MACE-MPA-0 (machine-learned potential) predicts that Ni5Ge (nickel germanide) (Cmmm) has an atomic volume of 11 Å^3/atom.
HSE06 predicts that WO3 (tungsten oxide) (Pbcn) (ε_[100] = -1%, uniaxial) (remark: without LO-TO splitting) has a highest optical phonon frequency at Γ of 1112 cm⁻¹.
r2SCAN gives Ti3Al (I4/mmm) (remark: without LO-TO splitting) a highest optical phonon frequency at Γ of 331 cm⁻¹.
MACE-MPA-0+D3(BJ) (machine-learned potential) predicts that YOCl (R-3m) has a formation energy from the elements of -3.3 eV atom⁻¹. Experiment gives YOCl (P4/nmm) a formation enthalpy of -1005 kJ/mol (powder, 298 K, solution calorimetry in 4 N HCl).